Calculated properties

Fe7Co in No. 12, +3% uniaxial strain along [001]
functional: MACE-MPA-0 (machine-learned potential)
volume: 12.0 Å³/atom

B2 CoGa in Pm-3m
functional: r²SCAN
volume: 11.6 Å³/atom
experimental value: volume = 11.98 Å³/atom (diffraction)

In3GaP4 in No. 38
functional: LDA
volume: 23.6 Å³/atom

Cu in Fm-3m
functional: LDA
volume: 10.9 Å³/atom
experimental value: volume = 11.83 Å³/atom (diffraction)

SnSi7C8 in No. 156
functional: r²SCAN
volume: 11.0 Å³/atom

Bi2TiAlO6 in No. 38
functional: GGA-PBEsol
volume: 11.8 Å³/atom

WMoAsP in No. 25, +1.5% uniaxial strain along [010]
functional: GGA-PBE
volume: 15.5 Å³/atom

Li4Cl3Br in No. 65, -1% uniaxial strain along [100]
functional: GGA-PBE
volume: 17.9 Å³/atom

ZrGe2SiO8 in No. 71
functional: rigid-ion Morse (force field)
volume: 10.1 Å³/atom

GeSiO4 in Pmmm
functional: GGA-PBE
volume: 8.9 Å³/atom

Ti3VSi4 in No. 6, at 15 GPa
functional: GGA-PBEsol
volume: 13.0 Å³/atom

InB2N2Sb in P3m1
functional: r2SCAN+D3(BJ)
volume: 12.0 Å³/atom